Computed values

## Al3La2O9Y (Cmmm)
SevenNet-0 (machine-learned potential) results
lowest zone-center optical phonon frequency (negative if imaginary): -102.8 cm-1

## As2Ga2ScTa (F222)
PBEsol results
lattice parameter along the a axis: 5.085 Å
b: 8.753 Å
unit cell dimension c: 8.966 Å
crystallographic density Dx: 8.574 g/cm^3
average nearest-neighbor distance: 2.670 Å
shortest Ta–X distance (X in the first shell): 2.697 Å

## h-boron nitride (P63/mmc), -1% biaxial strain in the (0001) plane
LDA results
volume per atom: 8.4 Å³ per atom
experiment: unstrained BN (P63/mmc): volume = 9.04 Å³/atom (diffraction)

## WMo3Se2Te6 (Imm2), +1.5% shear strain between [001] and [100]
PBE results
remark: doubtful: the k-points may have missed a band edge, or a crossing of bands
computed band gap: 0.71 eV